We ran rVV10 on monoclinic C$_{4}$H$_{10}$ (space group P2$_{1}$/c) (remark: doubtful: two programs disagree under rVV10) and found that its volume per atom is 7 Å^3/atom.
When hexagonal Eu (space group P6$_{3}$/mmc) is calculated with PBEsol, the magnetic moment per atom is 7.5 μB/atom.
When orthorhombic Al$_{7}$Ni$_{5}$ (space group Pmm2) is calculated with PBEsol+DMFT, the calculated VBM–CBM gap is 0.0 eV.
When Ag3BiSe4 (space group P-43m) is calculated with rSCAN, the formation energy is -0.1 eV/atom.
We ran rVV10 on monoclinic C$_{16}$H$_{6}$Cl$_{2}$N$_{4}$ (space group P2$_{1}$/c) (at 4 gigapascals) (remark: without LO-TO splitting) and found that its maximum zone-center phonon frequency (no LO-TO splitting) is 3152 1/cm.
When SiP2O7 (space group P63/m) (+2% biaxial strain in the (0001) plane) is calculated with WC (remark: doubtful), the hole effective mass (harmonic mean over directions) is 1.797 m0.
We ran TASK on monoclinic SnPt$_{2}$Se$_{6}$ (space group C2/m) (uniaxially strained by +1% along [010]) and found that its calculated minimum direct band gap is 1.398 eV.
When stannite-type Cu$_{2}$CoSnSe$_{4}$ is calculated with r2SCAN, the magnetic moment per atom is 0.4 μB/atom.
We ran PBEsol on Rb2AgLaCl6 (space group Fm-3m) (remark: without LO-TO splitting) and found that its maximum zone-center phonon frequency (no LO-TO splitting) is 295 1/cm.
We ran r2SCAN+D3(BJ) on trigonal PtS$_{2}$ (space group P-3m1) (using the NiS$_{2}$ cell parameters) and found that its shear modulus (VRH average) is 64.03 GPa, its VRH-averaged elastic modulus E is 161.9 GPa, its C$_{11}$ is 334.0 GPa, its C$_{12}$ is 131.7 GPa, its C$_{13}$ is 89.07 GPa and its C$_{33}$ is 77.98 GPa.
When cubic W$_{3}$Pt (space group Pm-3n) is calculated with r2SCAN, the formation energy is 0.0 eV/atom.
We ran PET-MAD-S 1.6 (machine-learned potential) on In3GaAl2N6 (space group Pm) (Pm order with 38% unlike pairs) and found that its relative energy vs. the Pm ordering with 50% heteroatomic pairs is -0.179 meV atom⁻¹.
We ran PBEsol on WZn6 (space group Fm-3m) and found that its density of electronic states g(E) within roughly 0.2 eV on either side of the Fermi level is 0.564 states/eV per atom, its shear modulus (VRH average) is 55.77 GPa, its VRH-averaged elastic modulus E is 144.3 GPa, its C$_{11}$ is 159.3 GPa, its C$_{12}$ is 95.38 GPa and its C$_{44}$ is 80.97 GPa.
We ran revTPSS on cubic NiFe (space group Pm-3m) and found that its density of electronic states g(E) within roughly 0.2 eV on either side of the Fermi level is 1.399 states/eV per atom, its spin polarisation near the Fermi level is -78.89 % and its maximum spin magnetic moment on a single atom is 2.787 μB. As measured, Fe0.5Ni0.5 (alloy, Fm-3m) has an ordered moment of 2.54 μB (single crystal, for Fe, 300 K, disordered, neutron scattering).
We ran LDA on trigonal ReCl$_{6}$ (space group P-31m) ((0001)-plane biaxial strain: -2%) and found that its density of electronic states g(E) within roughly 0.2 eV on either side of the Fermi level is 0.729 states/eV per atom and its maximum spin magnetic moment on a single atom is 0.001 μB.
When hexagonal BN (space group P-6m2) (uniaxially strained by +2% along [1-100]) is calculated with HSE06, the calculated VBM–CBM gap is 5.6 eV. Measurements on unstrained BN (P-6m2) find an optical gap of 6.04 eV (deep-UV cryogenic micro-photoluminescence of the exciton).